{"formula": "O10Ta3V", "sg": "Pm", "xc": "r2SCAN", "remark": "doubtful: it includes the strain energy of another functional's geometry", "formation energy [eV atom⁻¹]": -2.9}
{"formula": "Al2B3N6Sc", "sg": "Amm2", "xc": "LDA", "remark": "doubtful: it includes the strain energy of another functional's geometry", "formation energy [eV atom⁻¹]": -1.2}
{"formula": "yttrium orthotantalate (YTaO4)", "sg": "P-4m2", "expt.": "YTaO4 (M' monoclinic, P2/c): formation enthalpy -3.571 eV/atom (powder, 298 K, oxide melt solution calorimetry with literature oxide enthalpies)", "xc": "vdW-DF", "formation energy [eV atom⁻¹]": -3.3}
{"formula": "NiTi", "sg": "R-3m", "expt.": "NiTi (phase not stated): formation enthalpy -67 kJ/mol (298 K)", "xc": "MACE-MPA-0 (machine-learned potential)", "formation energy [eV atom⁻¹]": -0.1}
{"formula": "magnesium ditantalate (MgTa2O6)", "sg": "P-421m", "xc": "RPBE", "remark": "doubtful: it includes the strain energy of another functional's geometry", "formation energy [eV atom⁻¹]": -2.6}
{"formula": "RhCu3", "sg": "Cmme", "xc": "PBEsol", "formation energy [eV atom⁻¹]": 0.1}
{"formula": "Co3RuSi4", "sg": "R3", "xc": "PBEsol", "formation energy [eV atom⁻¹]": -0.7}
{"formula": "CsCl-type HgMn", "expt.": "formation enthalpy -1 kcal/mol", "xc": "PET-OMat-S (machine-learned potential)", "formation energy [eV atom⁻¹]": 0.3}
{"formula": "Ge2SbScSe5", "sg": "P3m1", "xc": "r2SCAN", "remark": "doubtful: it includes the strain energy of another functional's geometry", "formation energy [eV atom⁻¹]": -0.7}
{"formula": "In4P3Sb", "sg": "Cm", "xc": "PET-OMat-S (machine-learned potential)", "formation energy [eV atom⁻¹]": -0.2}
{"formula": "NbSi8W3", "sg": "C2/m", "xc": "PBEsol", "remark": "doubtful: it includes the strain energy of another functional's geometry", "formation energy [eV atom⁻¹]": -0.5}
{"formula": "Cu2S3SeSnZn", "sg": "C2", "xc": "PBEsol", "formation energy [eV atom⁻¹]": -0.5}